Formula & Symmetry & Case & Functional & Remark & Result & observed \\
\hline
rhombohedral potassium iodate & - & - & hybrid DFT (HSE06) & without LO-TO splitting & top zone-centre optical mode 786 1/cm & - \\
Sc3AlSi2 & Immm & - & r2SCAN+rVV10 & - & cell volume per atom 18.6 Å^3/atom & - \\
RbMg4P2Bi & P4/mmm & - & DFT (PBEsol) & - & CBM effective mass 0.35 mₑ & - \\
silicon monotelluride & Cmc21 & (010) biaxial strain, ε = -1% & rev-vdW-DF2 & - & lowest q = 0 optical phonon frequency ν_opt (minus sign if imaginary) 58.79 1/cm & - \\
BaScPdCd & R3m & - & DFT (PBEsol) & - & Θ_D (elastic) 184.8 K & - \\
wurtzite cadmium(II) selenide & - & (10-10) biaxial strain, ε = -1% & DFT (r2SCAN) & - & cell volume per atom 28.7 Å^3/atom & unstrained CdSe (P63mc): volume = 28.05 Å³/atom (diffraction) \\
Mg2GeZnO4 & Pmm2 & at the lattice parameters of Mg2SnZnO4 & RS-DDH & - & computed lowest direct bandgap 3.578 eV & - \\
Al5N4P & I-4m2 & - & r2SCAN-L & - & density of states within about 0.2 eV of the Fermi energy 0.045 states/eV per atom & - \\
TiV6Ga & Amm2 & - & hybrid DFT (HSE06) & - & density of states within about 0.2 eV of the Fermi energy 0.803 states/eV per atom & - \\
CuAl2-type Ta2Ni & I4/mcm & - & EAM (force field) & - & lowest q = 0 optical phonon frequency ν_opt (minus sign if imaginary) 75.65 1/cm & - \\
Ni6SiGa & P4/mmm & - & hybrid DFT (HSE06) & - & computed energy band gap 0.00 eV & - \\
HfV3N2 & Amm2 & - & PBEsol+DMFT & - & largest long-lived d-shell local moment in the paramagnetic state 0.325 Bohr magnetons; largest instantaneous d-shell magnetic moment 1.859 Bohr magnetons; quasiparticle mass enhancement 1.376 & - \\